Computed values

AlAgGeO₄ (space group No. 161) by TASK -> computed electronic band gap 3.9 eV
LaCuGaGe (space group Cmcm) by r2SCAN -> volumetric mass density 7.16 g cm⁻³, energy above the lowest-energy combination of other phases 4 meV atom⁻¹, cohesive energy per atom 4.32 eV/atom, DOS at E_F 0.41 per eV per atom
Ti₄CN₃ (space group No. 166) by r2SCAN -> shear modulus of elasticity 205 GPa, elastic modulus (E) 498 GPa
lithium indium oxide (LiInO₂) (space group No. 141), (100)-oriented surface by r2SCAN+rVV10 -> IP 5.7 eV
MoTi₃N₄ (space group No. 221) by r2SCAN+DMFT at 600 K with no U on the anions -> T_vis of a 10 nm metal film from DMFT 50 %, solar-weighted absorptance of a smooth, flat surface from dynamical mean-field theory 29.4 %, DMFT-calculated reflectivity R at λ = 5000 nm 96 %, paramagnetic gap from the DMFT optics calculation 0.0 eV
stannite InZn₂CuS₄ (space group No. 121), temperature: 300 by HSE06 -> lattice thermal conductivity along the c axis at 300 K (BTE, HSE06) 13.64 W m-1 K-1
Gd3InO6 (space group Ia-3), gap: HSE06, wavelength: 589, thickness: 500 by r2SCAN with independent particles and HSE06's gap, at 589 nm -> refractive index n at 589 nm (below the direct band gap) 2.012, optical birefringence at λ = 589 nm (provided ħω is below the direct bandgap) 0.000
Zn₂SrN₂ (space group No. 164) by r2SCAN -> shear modulus of elasticity 83 GPa, elastic modulus (E) 203 GPa
PtTeBr2 (space group P-1) by r2SCAN+rVV10 -> bulk modulus 26 GPa
La₂GeAs (space group No. 63) by r2SCAN -> atomic volume 29 Å³/atom
rhombohedral perovskite lanthanum aluminate by HSE06 -> computed smallest valence-to-conduction band separation at the same k-point 5.37 eV, computed band gap including spin-orbit coupling 5.31 eV [lab value: band gap = 5.6 eV (perovskite), band gap = 5.6 eV (single crystal, optical measurement)]
PdCa₂O₄ (space group No. 139) by r2SCAN -> net magnetic moment μ 0.0 μB/atom
magnesium tetraboride (MgB₄) (space group No. 62), ion: Mg, by: vacancy, directions: 1 by a learned potential (on structures that it relaxed and DFT didn't) -> ML-potential V_Mg hopping barrier E_mig for the easiest percolating pathway 0.54 eV
BeZnSe₂ (space group No. 122) by r2SCAN -> volumetric mass density 4.88 g cm⁻³, energy above the lowest-energy combination of other phases 10 meV atom⁻¹, cohesive energy per atom 3.47 eV/atom
ZrMnIr (space group Imma) by r2SCAN -> atomic volume 16 Å³/atom
Li4Ca3P4 (space group Immm) by AMSET without the carriers' screening of phonons (r2SCAN's bands fitted to HSE06's, with spin-orbit coupling) -> relative contribution of polar optical phonons to electron scattering in the pure crystal at 600 K 94 %, best-to-worst-axis S²σ ratio at 600 K from AMSET, at the electron concentration that maximizes the best-axis S²σ 148.1, AMSET-calculated best-axis power factor (PF) at 600 K, maximized over electron concentration 21.0 μW/(cm K²), AMSET n-type conductivity at 600 K for n = 10¹⁹ cm⁻³ 20 S/cm, μ_e (n = 10¹⁹ cm⁻³, 600 K, AMSET) 12 cm²/(V s)
Sc2Ti2N3 (space group C2/m) by r2SCAN, Reuss's bound at 300 K -> r2SCAN-calculated K_Reuss at 300 K 181.6 GPa
half-Heusler titanium nickel tin, temperature: 300, grain: 1 by r2SCAN -> lattice thermal conductivity along the most conductive direction at 300 K (BTE, r2SCAN) 17.69 W m-1 K-1, average lattice thermal conductivity κ_L at 300 K without isotope scattering (Boltzmann transport equation, r2SCAN) 18.70 W m-1 K-1, 4-phonon to total scattering rate ratio for heat-carrying modes (phonon BTE, r2SCAN, 300 K) 3.2 %, cutoff MFP giving half of the total lattice thermal conductivity at 300 K by the BTE with the r2SCAN meta-GGA 102.9 nm, κ_lat along the a axis at 300 K from the phonon Boltzmann equation in r2SCAN 17.69 W m-1 K-1, r2SCAN lattice thermal conductivity κ_L in the b direction at 300 K from the phonon Boltzmann equation 17.69 W m-1 K-1 [lab value: thermal conductivity = 8 W/(m K) (half-Heusler, 298 K, total, approximate, steady state)]
EuLi₂GeS₄ (space group No. 121) by r2SCAN -> cutoff MFP giving half of the total lattice thermal conductivity at 300 K by the BTE with the r2SCAN meta-GGA 18.5 nm, 4-phonon to total scattering rate ratio for heat-carrying modes (phonon BTE, r2SCAN, 300 K) 6.7 %
Al₂Cs₂As₂O₇ (space group No. 44) by BSE on r2SCAN -> O K-edge linear dichroism 1.36 Mb, Bethe-Salpeter exciton binding energy E_b of the first O 1s absorption peak 2.1 eV
ordered In₀.₅Al₀.₅Sb (space group No. 115) by HSE06 -> minimum direct CB1–CB2 splitting near the CBM (HSE06, up to 5 eV) 0.25 eV
AgYSb(311) slab (space group No. 216) by r2SCAN+rVV10 (remark: perhaps lowered by a distortion) -> surface energy σ 0.7 J/m²
AlYCO (space group No. 166) by a calculation of effective masses (r2SCAN on HSE06's structure, without spin-orbit coupling) -> energy of the lowest opposite-spin conduction state above the conduction band minimum 0.00 eV, splitting between the lowest and next conduction bands at the conduction band minimum 1.87 eV, minimum energy spacing between the highest and second-highest valence bands near the band edge 0.00 eV, minimum eigenvalue of the hole effective-mass tensor 0.42 mₑ, hole effective mass in the heaviest direction 41.64 mₑ, splitting between the spin-up and spin-down valence band maxima 0.00 eV
Ti4CoBi2 (space group I4/mcm) by r2SCAN -> atomic volume 19 Å³/atom